{"formula": "Ge₁₆LiO₄₈SbZn₁₄", "sg": "R3", "case": "without spin polarization", "xc": "r2SCANh", "calculated band gap Eg [eV]": 2.7}
{"formula": "ZnIn2GeO6", "sg": "R3", "xc": "HSE06", "calculated band gap Eg [eV]": 3.2}
{"formula": "FeO₄₈Pb₁₆Zr₁₅", "sg": "P1", "xc": "HSE06", "calculated band gap Eg [eV]": 1.7}
{"formula": "FeSi₂Tb", "sg": "P2₁/m", "xc": "r2SCAN", "remark": "4f levels left out", "calculated band gap Eg [eV]": 0.0}
{"formula": "Cd₂CuGaSe₄", "sg": "I4̄2m", "xc": "HSE06", "calculated band gap Eg [eV]": 1.4}
{"formula": "RbScSe₂", "sg": "R3̄m", "xc": "HSE06", "calculated band gap Eg [eV]": 2.3}
{"formula": "AgBiS₂", "sg": "R3̄m", "xc": "HSE06", "calculated band gap Eg [eV]": 1.1, "expt.": "AgBiS2 (phase not stated): band gap 0.9 eV (reflectivity)"}
{"formula": "ilmenite-type O₃SnZn", "sg": "R3̄", "xc": "DD-RSH-CAM with spin-orbit coupling", "calculated band gap Eg [eV]": 4.6, "expt.": "band gap 3.7 eV (powder, optical absorption)"}